NiO (nickel oxide) (space group P4/nmm, No. 129) by DFT (LDA) → V/N 9.4 Å3/atom [experimental value: NiO (Fm-3m): volume 9.11 Å³/atom (diffraction)]
BiGaLi2O4 (space group P-3m1, No. 164) by DFT-PBEsol → average electron effective mass 0.30 m₀
GeSi3 (space group R3m, No. 160), -1% (0001) biaxial strain by GW (G0W0 from PBE) → calculated min. direct gap 1.925 eV
TaP4 (space group P4/mmm) by MACE-MPA-0 (machine-learned potential) → bulk elastic modulus 123 GPa
anatase titanium dioxide, +1.5% (100) biaxial strain by DFT-PBEsol → hole effective mass (harmonic mean over directions) 1.437 m₀, energy relative to the unstrained structure 4.298 meV atom⁻¹, average of the two in-plane principal stresses (tension taken as positive) 4.002 GPa [experimental value: unstrained TiO2 (anatase, I41/amd): hole mass 0.8 m_e]
CuGaO4Si (space group Cc, No. 9), +1.5% (001) biaxial strain by optB88-vdW → hole effective mass (harmonic mean over directions) 3.064 m₀
SnGe (space group P-3m1) by WC → V/N 29.4 Å3/atom
Hf7O16Sr2 (space group R-3, No. 148), -1.5% (0001) biaxial strain by DFT-PBE → calculated E_g 4.46 eV
MgSnN2 (magnesium tin nitride) (space group P3m1, No. 156), -3% (0001) biaxial strain by r²SCAN+D3(BJ) (remark: without LO-TO splitting) → highest optical phonon frequency at Γ 701 1/cm
4H-silicon carbide, P63mc (form 1) before relaxation by PET-OMat-S (machine-learned potential) → ΔE (vs. P3m1 phase) -537.8 meV atom⁻¹
NiSi2 (nickel disilicide) (space group Fm-3m, No. 225) by DFT-r2SCAN → DOS within ~0.2 eV of E_F 0.272 states/eV per atom, mean Fermi speed 6.766 10⁵ m/s
CdCu2 (space group P6_3/mmc, No. 194), +1% [11-20] uniaxial strain by DFT-PBEsol → lattice constant a 4.965 Å, unit-cell parameter c 15.82 Å, crystal density 9.354 g/cc, mean nearest-neighbour (NN) spacing 2.579 Å, d_min(Cu–first shell) 2.447 Å, d_max from Cu to its first coordination shell 2.919 Å [experimental value: unstrained CdCu2 (MgNi2 type (C36), P63/mmc): a = 5.011, c = 16.21 Å]